First-principles data

Crystal  Symmetry  System  Method  Remark  Calculated band gap [eV]  lab value
chalcopyrite CdSnP2  I-42d  +2% biaxial strain in the (100) plane  B3PW91  -  1.33  unstrained CdSnP2 (I-42d): band gap 1.14 eV
ordered In0.25Al0.75Se  P63mc, No. 186  -  HSE06+D3(BJ)  -  1.79  -
ScTe  P63/mmc  -1% biaxial strain in the (0001) plane  PBEsol  -  0.00  -
AlIn2N4Y  I4/mmm, No. 139  at the lattice parameters of ScIn2AlN4  HSE06  -  1.89  -
C8H8N18O8  P-1, No. 2  under biaxial strain of +1% in the (001) plane  N12  -  1.66  -
Y5Cu4Ga  P4/mmm  -  rMGGAC  -  0.00  -
SbScY  I4/mmm, No. 139  -  HSE06  -  0.00  -
Cd3STe2  Imm2, No. 44  -  r2SCAN0  -  2.38  -
As3Fe2Pt2SbZr4  C2, No. 5  under biaxial strain of -4.5% in the (100) plane  B3PW91  -  2.00  -
PdPt3Se8  R-3m, No. 166  -  r2SCAN+rVV10  -  0.00  -
CsF6KTe  P312, No. 149  -  DD-RSH-CAM  -  8.42  -
Al2O4Sr  P21, No. 4  under biaxial strain of -1% in the (100) plane  PBEsol  -  4.23  unstrained Al2O4Sr (P21): optical gap 6.5 eV (onset of fundamental absorption in VUV spectra)
Ba2FeCu3Ga10  Cm  at 5 GPa  GAM  -  0.00  -
Pb3SSn3Te5  Cm, No. 8  -  r2SCAN  -  0.48  -
NiO2  Fm-3m  -  HISS  doubtful: a missing or small moment may come from starting with too little spin, or none  0.00  -
IrO6Sr3  Fm-3m, No. 225  -  HSE06  -  1.47  -
BrF6Rb  R-3m, No. 166  -  RS-DDH  -  7.02  -
CFe2ScTi  P4/mmm, No. 123  at the lattice parameters of ScMnFe2C  PBEsol  -  0.00  -
6R-Se2Ta  -  under biaxial strain of +0.5% in the (0001) plane  r2SCAN+rVV10  -  0.00  unstrained Se2Ta (P63/mmc): band gap 0 eV (a metal, no gap)
IrRe3  Pm-3m, No. 221  at the lattice parameters of Mn3Ir  HSE06  -  0.00  -
Co3Ni7  C2/m, No. 12  -  WC  -  0.00  -
AgS4Sb2  R-3m, No. 166  -  rev-vdW-DF2  -  0.00  -
Ni5Pt3  I-4m2, No. 119  at the lattice parameters of Pt3Pd5  PBEsol+DMFT  -  0.00  -
CaCd3O4  Cmmm, No. 65  -  HSE06  -  1.55  -